AlAuS₃Sr (Cmcm, No. 63)
functional: MS1
remark: doubtful: it includes the strain energy of another functional's geometry
formation enthalpy: -1.07 eV atom⁻¹

AlLaZn (Imm2, No. 44), +2% biaxial strain parallel to (001), zero out-of-plane strain
functional: r²SCAN
density of states N(E) averaged over approximately E_F ± 0.2 eV: 0.425 states/eV per atom
strain-induced change in total energy: 8.156 meV atom⁻¹
direction-averaged in-plane stress σ_ip (positive for tension): 2.726 GPa

Ga2AlBP4 (Amm2), -4.5% uniaxial strain along [010], other dimensions held
functional: r2SCAN+D4
strain-induced change in total energy: 25.90 meV atom⁻¹
longitudinal stress in uniaxial tension (+) or compression (−): -10.65 GPa

Ge₄TiV (C2/m, No. 12)
functional: HSE
lowest zone-center optical phonon frequency (negative if imaginary): 112.2 1/cm

BiKLaRbSe₄ (P2/m, No. 10)
functional: r²SCAN
remark: doubtful
hole effective mass (harmonic mean over directions): 0.865 m₀

Nb3WS8 (R3m)
functional: r2SCAN+D3(BJ)
remark: without LO-TO splitting
highest optical phonon frequency at Γ: 404 1/cm

Hg₂MgSe₂Te (Imm2, No. 44)
functional: r²SCAN
volume per atom: 30.5 A^3/atom

AlNi₂Pt₂ (C2/m, No. 12)
functional: r2SCAN+rVV10
density of states N(E) averaged over approximately E_F ± 0.4 eV: 1.064 states/eV per atom
energy relative to the composition-weighted average of Ni₄Al and Pt₄Al in their I4/m forms: -81.59 meV atom⁻¹

PPbTa (P4/nmm, No. 129)
functional: PET-MAD-S 1.6 (machine-learned potential)
formation enthalpy: 0.38 eV atom⁻¹

Al₂BiGa₂P₃ (P3m1, No. 156)
functional: r²SCAN
remark: without LO-TO splitting
highest optical phonon frequency at Γ: 431 1/cm

BaSrTe₂ (P4/mmm, No. 123)
functional: GGA-PBEsol
direction-averaged optical dielectric constant: 6.252
n_avg (long-wavelength limit, mean over directions): 2.501
extraordinary minus ordinary refractive index: -0.002

AgInSe2 (R-3m)
functional: PBEsol+D3(BJ)
density of states N(E) averaged over approximately E_F ± 0.2 eV: 0.355 states/eV per atom
Fermi-surface average of v_F: 4.956 10⁵ m/s

PbMgSeTe (R3m)
functional: GGA-PBEsol
C13: 38.90 GPa
C33: 80.05 GPa
C44: 33.43 GPa
VRH Poisson's ratio: 0.284
v_L (polycrystal): 3.592 km/s
speed of sound (shear waves, polycrystal): 1.973 km/s

Al₂GeS (I-42d, No. 122)
functional: DFT-LDA
calculated minimum direct band gap: 1.438 eV

Ru3Cu2Ag (P3m1)
functional: PBEsol+DMFT
maximum dynamically screened moment of a d shell in the paramagnetic state: 0.388 μB
max. instantaneous d moment: 1.603 μB
quasiparticle mass renormalisation: 1.293

GaI₂ (gallium diiodide) (C2/m, No. 12)
functional: r2SCAN+D3(BJ)
remark: doubtful: it relaxed to a cell whose proportions differ from the given one's by over 8%
formation enthalpy: -0.77 eV atom⁻¹

Al₂As₅Ga₂In (I-4m2, No. 119)
functional: r²SCAN
C13: 51.65 GPa
C33: 108.7 GPa
C44: 51.75 GPa
VRH Poisson's ratio: 0.256
estimated Vickers hardness (empirical correlation): 6.208 GPa
v_L (polycrystal): 5.140 km/s

La₆P₂SSe₃ (C2, No. 5)
functional: GGA-PBEsol
formation enthalpy: -1.96 eV atom⁻¹

D03 triiron aluminide, +1% (001) biaxial strain
functional: HSE
remark: doubtful: the run may have ended in a false, metastable or unconverged electronic or spin state; without LO-TO splitting
highest optical phonon frequency at Γ: 344 1/cm

Ag₂RhSc (I4/mmm, No. 139)
functional: GGA-PBEsol
bulk resistivity × MFP, directional mean: 16.35 10⁻¹⁶ Ω m²
in-plane ρλ product: 21.56 10⁻¹⁶ Ω m²
product of resistivity and electron mean free path along the c direction: 11.02 10⁻¹⁶ Ω m²
VRH Poisson's ratio: 0.325

Ge₃SnTe₄ (R-3m, No. 166)
functional: BEEF-vdW
remark: doubtful: the gap is so narrow that the bands may be inverted
hole effective mass (harmonic mean over directions): 0.025 m₀

Cu₉RhSn₂ (Immm, No. 71)
functional: DFT-LDA
remark: doubtful: it includes the strain energy of another functional's geometry
energy relative to the composition-weighted average of Cu₃Sn and Cu₃Rh in their I4/mmm forms: -14.62 meV atom⁻¹

ClF₂K (P6₃/mmc, No. 194)
functional: r²SCAN
lowest zone-center optical phonon frequency (negative if imaginary): -25.67 1/cm

FrGaO₂ (I-42d, No. 122), -2.4% (001) biaxial strain
functional: HSE06+BSE
real part of the complex refractive index at 589 nm with excitonic effects: 2.005

BGaTi (P-6m2, No. 187), -0.5% (0001) biaxial strain
functional: MACE-MPA-0 (machine-learned potential)
volume per atom: 12.2 A^3/atom

Ga₄S₂SeTe (Cm, No. 8)
functional: HSE06+D3(BJ)
calculated band gap: 1.67 eV

Al₄GaP₅ (I-4, No. 82), +1% (110) biaxial strain
functional: TM
volume per atom: 20.4 A^3/atom

AuCl₂Cs₄H (P2/m, No. 10), uniaxial strain ε = +0.5% along [010]
functional: DD-RSH-CAM
calculated minimum direct band gap: 4.952 eV

BeO (P42/mnm), +2% biaxial strain in the (110) plane
functional: r²SCAN
cell parameter a: 4.636 Å
unit-cell edge length c: 2.739 Å
volumetric mass density: 2.824 g cm⁻³
⟨d_NN⟩: 1.636 Å
minimum distance from O to its nearest neighbors: 1.628 Å
longest O–neighbour distance in the first coordination sphere: 1.688 Å
measured: unstrained BeO (P42/mnm): a = 4.75, c = 2.47 Å (diffraction); unstrained BeO (beta, tetragonal, P42/mnm): density 2.69 g/cm³

Cd₃SeSnTe₃ (R3m, No. 160)
functional: r²SCAN
volume per atom: 35.7 A^3/atom

Cu₃S₂Sn₂ (R-3m, No. 166)
functional: r²SCAN
formation enthalpy: -0.06 eV atom⁻¹

In₃IrRhTi₃ (P-6, No. 174)
functional: GGA-PBEsol
remark: doubtful
ab-plane electron-phonon resistivity at room temperature: 98.90 μΩ·cm
c-axis electron-phonon resistivity at room temperature: 38.79 μΩ·cm
electron-phonon coupling strength λ: 0.267
mean free path of electrons at room temperature: 5.729 nm